First-principles data

β-ZrF4(-111), reaction Zr(acac)* + 3 F* → Zr vacancy + ZrF3(acac)(g) at a top Zr atom (originally bonded to 6 F), 1.80 nm² cell by r²SCAN+rVV10 (remark: not checked against measurements) -> energy to desorb the etch product 2.92 eV
Ge dangling bond, two Ge and one Si backbonds, near the SiO<sub>2</sub>/Si<sub>0.25</sub>Ge<sub>0.75</sub>(001) interface with relaxed Si<sub>0.25</sub>Ge<sub>0.75</sub>, at a depth of 0.5 Å in the Si<sub>0.25</sub>Ge<sub>0.75</sub> from interface 2 by HSE06 (remark: one site in one model) -> total spin magnetization in charge state -1 0.00 μB, nearest-neighbor distance of the Ge atom, to Si, charge state -1 2.399 Å, intrinsic atomic orbital (IAO) partial charge of Ge in charge state -1 -0.26 e
amorphous indium gallium zinc oxide with an atomic ratio of In:Ga:Zn = 5:1:6, O atom (of a hydroxyl; neighbours Ga at 2.05 Å (which has 5 O), Zn at 2.12 Å (5 O), In at 2.22 Å (5 O); H at 0.984 Å; 0.98 Å from the defect) at interstitial H (charge +1; as a hydroxyl; nearest metals Zn at 2.6 Å, Ga at 2.7 Å, Zn at 2.8 Å, Zn at 2.8 Å and In at 2.9 Å), spectrum broadened by 1 eV, photon energies calibrated using the experimental ZnO peak by r²SCAN with half a core hole (remark: not checked against measurements; a learned potential made the glass) -> σ<sub>peak</sub> (O K-edge absorption, 1st of 3 peaks) 0.93 Mb, σ<sub>abs</sub> at O K-edge peak 2 of 3 1.28 Mb, O K-edge absorption cross section at the 3rd of 3 peaks 0.67 Mb
aqueous conversion of [Zn(C2H3N)(H2O)5]²⁺ (octahedral, singlet, ligand bound by 1 N) to [Zn(C2H3N)(H2O)4]²⁺ (trigonal bipyramidal, singlet, ligand bound by 1 N), balanced by liquid water; ligand, in any protonation state: acetonitrile by r²SCAN-D4/SMD//B3LYP-D4 with no outer waters (remark: not checked against measurements) -> standard Gibbs energy difference (products − reactants) at 25 °C 16.4 kJ mol⁻¹
orthorhombic In<sub>2</sub>PtSr [Cmcm], b > c > a by r²SCAN -> unit-cell edge length a 4.497 Å, lattice parameter b 11.026 Å, c-axis lattice parameter 7.936 Å; vs lab value: a = 4.475, b = 10.91, c = 7.876 Å (powder, X-ray diffraction, on the paper's own axes)
Ga_Al in Al<sub>3</sub>Sc(111) (top surface layer, Al/Sc-terminated) by rev-vdW-DF2 -> vertical position of Ga above the clean surface's outermost atoms 0.03 Å, off-centre displacement of the gallium atom 0.03 Å, minimum Ga–Al interatomic distance 2.86 Å, minimum Ga–Sc interatomic distance 2.88 Å, Bader charge on Ga -0.71 e, maximum relaxation distance of any host atom 0.03 Å
amorphous indium gallium zinc oxide with an atomic ratio of In:Ga:Zn = 3:1:2, In atom (bonded to 6 O at 2.06 to 2.28 Å), defect-free, melt-quenched sample 2 by HSE06 on r²SCAN geometries (remark: such values missed their lab check, which had only other elements; a learned potential made the glass) -> QCC C_Q for In-115 195 MHz
gaseous MoCl3(NCMe)2, name: bis(acetonitrile)trichloromolybdenum by PBE0-D3(BJ)//ωB97X-D3(BJ) (remark: not checked against measurements) -> ionisation energy (vertical) 6.54 eV, AIE 5.96 eV, vertical electron affinity (VEA) 0.79 eV, adiabatic electron affinity for forming the anion as weakly bound fragments 1.70 eV, VDE (anion optimizes to a loose complex of fragments) 3.03 eV